First-principles data

Experimentally, Ni3Fe (Pm-3m) has a C11 of 250.8 GPa (rectangular parallelepiped resonance) and a C12 of 153.8 GPa (rectangular parallelepiped resonance). Within DFT (LDA), L12 Ni3Fe is found to have a density of states within about 0.2 eV of the Fermi level of 0.758 states/eV per atom, a spin polarisation near the Fermi level of -58.83 %, a shear modulus (Hill average) of 124.5 GPa, a Young's modulus (Hill average) of 323.6 GPa, an elastic constant C11 of 363.6 GPa and an elastic constant C12 of 222.4 GPa.
Within SevenNet-l3i5 (machine-learned potential), PtAgCuGa in Pmmm (remark: without LO-TO splitting) is found to have a highest zone-center phonon frequency of 191 cm-1.